DFT results

Within r²SCAN, Ta3NbRu2 (space group Cmmm) is found to have a B0 of 245 GPa. Within r2SCAN+rVV10, Lu2SiO5 (space group P21/c) is found to have a formation enthalpy of -3.66 eV per atom. Within r²SCAN, Cu7Si (space group P-6m2, hexagonal) is found to have a ρ of 8.54 g/cm3, an energy above the convex hull of competing phases of 8 meV per atom, an atomisation energy per atom of 4.03 eV per atom and a total density of states (TDOS) at EF of 0.26 per eV per atom. Within HSE, Pb7Ti8GeO32 (space group Fmm2, orthorhombic) is found to have a magnetic moment of 0.00 μ_B/atom. CaZnSe2 (space group P-4m2) was studied in r2SCAN+rVV10, where its formation enthalpy equals -1.32 eV per atom. ZnAlAsS (space group Pca21, orthorhombic) was studied in r²SCAN, where its formation enthalpy equals -0.80 eV per atom. Within r²SCAN, Zr3Zn3N(1 1 0) (space group Fd-3m, cubic) is found to have a surface formation energy of 1.93 J/m^2. Experimentally, Sc3TlB (Pm-3m) has a volume of 18.47 Å³/atom (diffraction). Sc3TlB (space group Pm-3m, cubic) was studied in DFT-LDA, where its volume equals 19.2 Å^3/atom. Within an optimally tuned hybrid (PBE-based), BeAl2SiN4 (space group I-42m) is found to have a calculated optimally tuned hybrid-functional separation between the lowest direct gap and the fundamental gap of 0.00 eV, a short-range HFX fraction αSR (tuned) of 29.7 % and a ⟨r²⟩ − ⟨r⟩² of the Wannier function used for tuning of 1.22 Å². Heusler MgPd2Sb was studied in r²SCAN, where its B0 equals 118 GPa. carbon dioxide (CO2) (space group R-3c, rhombohedral) was studied in GW (G₀W₀@r2SCAN), where its calculated Eg equals 11.21 eV. Within r²SCAN, GdHg5 (space group Cmmm, orthorhombic) is found to have a largest site-resolved magnetic moment of 7.21 μ_B, a μ0M of 0.00 T, an unsigned degree of spin polarisation at EF of 0.00 % and an energy change from FM to the most stable non-FM ordering of -12 meV per magnetic atom. Within r²SCAN, YPaO4 (space group I41/amd, tetragonal) is found to have a calculated Eg of 3.22 eV. CdZnS2 (space group I-42d) was studied in r²SCAN, where its ρ equals 4.51 g/cm3, its energy above the convex hull of competing phases equals 8 meV per atom and its atomisation energy per atom equals 3.00 eV per atom. SrTi2O5 (space group Cmcm, orthorhombic) was studied in r²SCAN, where its calculated Eg equals 2.75 eV. Within r2SCAN0, Ag8Bi7NbF32 (space group I4/mmm, tetragonal) is found to have a calculated Eg of 2.58 eV. Within the study of doping limits (r2SCAN, against HSE06's band edges), Cu2ZnSiSeS3 (space group Cm, monoclinic) is found to have an n-type doping limit (E_CBM − EF) of 1.46 eV, a p-type doping limit relative to the valence band maximum of 0.18 eV and a lower of the two doping limits, each measured into the gap from its band edge of 0.18 eV. Within r2SCAN+rVV10, the (01-12) surface of HgSb2 (space group P-3m1) (remark: perhaps lowered by a distortion) is found to have a surface formation energy of 0.45 J/m^2. A neutral O vacancy in La2NiO4 (space group P42/ncm) (O-rich) was studied in r²SCAN, where its ΔEf equals 4.63 eV. Within a symmetry test for polarity (on r2SCAN's structure), Ba2Bi2O5 (space group P21/c, monoclinic) is found to have an intrinsic coercive electric field Ec of 0 MV/cm. Within r²SCAN, Ag7BiCr8Zr8S32 (space group Fmm2, orthorhombic) (remark: the magnetic order is undecided) is found to have a largest site-resolved magnetic moment of 2.89 μ_B, a μ0M of 0.25 T, an unsigned degree of spin polarisation at EF of 55 % and an energy change from FM to the most stable non-FM ordering of 2 meV per magnetic atom. A neutral Pt vacancy in UPt8 (space group I4/mmm, tetragonal) (under platinum-rich conditions) was studied in r2SCAN+rVV10, where its ΔEf equals 0.94 eV. Within DD-r2SCANH with spin-orbit coupling, stannite Cu2CdGeSe4 (space group I-42m) is found to have a lowest direct band-to-band transition energy minus band gap in DD-r2SCANH of 0.00 eV. Within r2SCAN+rVV10, the (101) surface of VMo2O6 (space group P42/mnm) is found to have a surface formation energy of 1.58 J/m^2. Within r²SCAN, an interstitial N atom in NdNi6Ge4 (space group P-6m2, hexagonal) (remark: 4f moments left out) is found to have a N–host binding energy for a single guest atom of -1.56 eV, a V(host + one N atom) − V(host) of 8.0 Å3 and a total magnetic moment of the cell with one extra N atom relative to the pristine cell of 0.00 μ_B. Within r²SCAN, KTlSbF5 (space group Cmcm, orthorhombic) is found to have an elongation of the crystal's equilibrium form of 1.02, a percentage of total facet area from the dominant form in the equilibrium morphology of 65 % and a formation energy at a particle size of 5 nm of -2.523 eV per atom. Po on As's site in beta-As2Te3 (space group R-3m) was studied in a hydrogen-like model (on r2SCAN+rVV10's band mass) (remark: a hydrogen-like estimate), where its donor level below the CBM (DD-RSH-CAM) equals 0.00 eV and its DD-RSH-CAM depth of the defect's deepest level from the nearer band edge equals 0.00 eV. Sr2Bi2Te5 (space group P-3m1, trigonal) was studied in r2SCAN+rVV10, where its B0 equals 32 GPa. Within r²SCAN, Au5Cd8 (space group I-43m, cubic) is found to have a volume of 19.2 Å^3/atom. Within r²SCAN, FeCo4Ga (space group P3m1, trigonal) is found to have a shear modulus of 96 GPa and a Young modulus of 246 GPa. Mg16Ti7GeO32 (space group C2, monoclinic) was studied in r2SCANh, where its formation enthalpy equals -3.11 eV per atom. Within RPA, on RPBE's structures, CaRh2B2(1 1 1) (space group Fddd, orthorhombic) is found to have an E_ads^RPA(OH) of -1.25 eV, an E_ads(O) from the RPA of -1.99 eV and an adsorption energy difference (O minus OH) in the random phase approximation of -0.73 eV.